First-principles data

Within HSE06, RuSi<sub>2</sub>Ti<sub>2</sub> [Immm, No. 71] (under biaxial strain of -0.8% in the (001) plane) is found to have a lowest optical phonon at the zone centre (negative if imaginary) of 150.2 cm⁻¹.
Within PBEsol, GeSi7 [P-4m2] is found to have a lowest optical phonon at the zone centre (negative if imaginary) of 101.2 cm⁻¹, a mean lattice thermal conductivity at 300 K of 54.33 W/(m K), a lattice thermal conductivity across the c axis at 300 K of 59.93 W/(m K), a lattice thermal conductivity along the c axis at 300 K of 43.13 W/(m K) and a mean lattice thermal conductivity at 300 K with a single isotope of each element of 59.05 W/(m K).
Within r²SCAN, BaPdY<sub>3</sub> [Pm-3m, No. 221] is found to have a bulk modulus of 43 GPa.
MoS<sub>4</sub>Te [P2/m, No. 10] was studied in rVV10 (remark: doubtful: it relaxed to a cell whose proportions differ from the given one's by over 8%), where its lowest optical phonon at the zone centre (negative if imaginary) equals 76.55 cm⁻¹.
FeTi<sub>4</sub> [I4/m, No. 87] was studied in EAM (force field) (remark: without LO-TO splitting), where its highest zone-center phonon equals 301 cm⁻¹.
Al<sub>2</sub>InN<sub>4</sub>Sc [P-4m2, No. 115] was studied in PET-OMat-S (machine-learned potential) (remark: without LO-TO splitting), where its highest zone-center phonon equals 712 cm⁻¹.
Within PBEsol, Pd7Li [Fm-3m] is found to have a lowest optical phonon at the zone centre (negative if imaginary) of 98.67 cm⁻¹.
Within HSE06+D3(BJ), YCdNS [R-3m] is found to have a calculated band gap of 1.45 eV.
F<sub>2</sub>Fe<sub>2</sub>OPb<sub>2</sub>S<sub>2</sub> [I4/mmm, No. 139] was studied in r²SCAN (remark: doubtful: the run may have ended in a false, metastable or unconverged electronic or spin state; without LO-TO splitting), where its highest zone-center phonon equals 527 cm⁻¹.
Within PBEsol, BaCa<sub>3</sub>ClSbTe<sub>2</sub> [Immm, No. 71] is found to have a volume of 33.1 Å³ per atom.
Ga<sub>2</sub>KNaSi<sub>2</sub> [P4mm, No. 99] was studied in PET-OMat-S (machine-learned potential) (remark: without LO-TO splitting), where its highest zone-center phonon equals 260 cm⁻¹.
Within r²SCAN, α-quartz SiO2 [P3221] is found to have a volume of 12.7 Å³ per atom. As measured, it has a volume of 12.58 Å³/atom (298 K, diffraction).
Within LDA, SSc<sub>2</sub>Si [R-3m, No. 166] is found to have a density of states within about 0.2 eV of the Fermi level of 0.334 states/eV per atom and a mean Fermi velocity of 4.159 10⁵ m/s.
Within r²SCAN, Zn<sub>3</sub>Zr [Pm-3m, No. 221] is found to have a formation energy of -0.28 eV per atom.
trirutile-type Bi<sub>2</sub>MgO<sub>6</sub> (under biaxial strain of +1% in the (001) plane) was studied in LDA, where its energy relative to the unstrained cell equals 1.678 meV/atom and its mean in-plane stress, positive in tension equals 2.087 GPa.
Within PET-OMat-S (machine-learned potential), AgSb<sub>3</sub>Sn<sub>2</sub> [Cc, No. 9] is found to have a lowest optical phonon at the zone centre (negative if imaginary) of 17.72 cm⁻¹.